First-principles data

When n-type conduction in Al7BN8 (Cm) is calculated with PBEsol on HSE06 bands, the DOS effective mass including valley degeneracy at room temperature is 0.48 m₀, the effective DOS at room temperature is 0.84 ×10¹⁹ per cm³, the S (model, 1e18 cm⁻³, 300 K) is -350 μV/K, the modelled peak thermoelectric power factor at room temperature is 10 μW/(cm K²), the ion-clamped dielectric constant is 4.20 and the total dielectric constant (electronic + ionic) is 8.9.
We ran HSE06 + SOC on hole carriers in AlMoB MAB phase (Cmcm) and found that its Seebeck coefficient at 900 K and a carrier concentration of 1e+18 cm⁻³ is -18 μV/K, its Seebeck coefficient at 900 K and a carrier concentration of 1e+19 cm⁻³ is -18 μV/K, its Seebeck coefficient at 900 K and a carrier concentration of 1e+20 cm⁻³ is -17 μV/K and its Seebeck coefficient at 900 K and a carrier concentration of 1e+21 cm⁻³ is -10 μV/K.
When AlTi2C (R-3m) is calculated with r2SCAN, the plasma frequency along the a axis is 4.3 eV and the c-axis plasma frequency is 2.0 eV.
We ran r2SCAN on hilgardite-type Sr2B5O9Cl and found that its average volume per atom is 12.4 Å³/atom. In experiments on Sr2B5O9Cl (Pnn2), the volume is 12.31 Å³/atom (diffraction).
When SnCa2Se3 (P-3m1) is calculated with r2SCAN and r2SCAN+rVV10, the ion-clamped dielectric constant is 7.38, the ionic dielectric constant is 22.2, the refractive index (RI) is 2.72, the double refraction is 0.143, the electronic zero-frequency reflectivity R(0) is 0.213 and the high-frequency polarizability α_∞ is 25.8 Å³ per formula unit.
When n-type conduction in 1T-TiS2 is calculated with HSE06 + SOC, the Seebeck coefficient at room temperature and a carrier concentration of 1e+18 cm⁻³ is -576 μV/K, the Seebeck coefficient at room temperature and a carrier concentration of 1e+19 cm⁻³ is -379 μV/K, the Seebeck coefficient at room temperature and a carrier concentration of 1e+20 cm⁻³ is -193 μV/K and the Seebeck coefficient at room temperature and a carrier concentration of 1e+21 cm⁻³ is -68 μV/K.
When Ag2AlAsS4 (P1) is calculated with r2SCAN (remark: signs depend on the cell's orientation), the piezoelectric matrix element d11 (strain-charge form) is 17.2 pC/N, the piezoelectric matrix element d12 (strain-charge form) is 7.2 pC/N, the piezoelectric matrix element d13 (strain-charge form) is -8.2 pC/N, the piezoelectric matrix element d14 (strain-charge form) is 5.7 pC/N, the piezoelectric matrix element d15 (strain-charge form) is -9.0 pC/N and the piezoelectric matrix element d16 (strain-charge form) is 8.7 pC/N.
We ran r2SCAN on ZnGeP2O8 (C2/m) and found that its u_rms(Zn) along a at 298 K is 0.082 angstrom, its square root of the b-axis mean-square displacement of Zn at 298 K is 0.177 angstrom, its rms displacement of Zn along c at 298 K is 0.108 angstrom, its u_rms(Ge) along a at 298 K is 0.059 angstrom, its square root of the b-axis mean-square displacement of Ge at 298 K is 0.062 angstrom and its rms displacement of Ge along c at 298 K is 0.065 angstrom.